First-principles data

As measured, Hf2Cu (I4/mmm) has a volume of 18.64 Å³/atom (diffraction).
Q: What does PET-OMat (a learned potential that was trained on PBE), at its own relaxed structure and not DFT's give for MoSi2-type Hf2Cu (space group I4/mmm)?
A: The volume is 18.7 Å³/atom.

In the lab, Mg3Al2Si3O12 (Ia-3d) shows a volume of 9.40 Å³/atom (298 K, diffraction).
Task: estimate the DFT (r2SCAN) result for pyrope (Mg$_3$Al$_2$Si$_3$O$_{12}$).
Answer: volume 9.3 Å³/atom

When RuO2 (P42/mnm) is measured, the volume is 10.46 Å³/atom (diffraction).
Q: What does optB86b-vdW give for ruthenium dioxide (space group #205)?
A: The volume is 9.5 Å³/atom.

Task: estimate the revTPSS result for Hg$_3$AsS$_4$Cl (space group #186).
Answer: volume 25.0 Å³/atom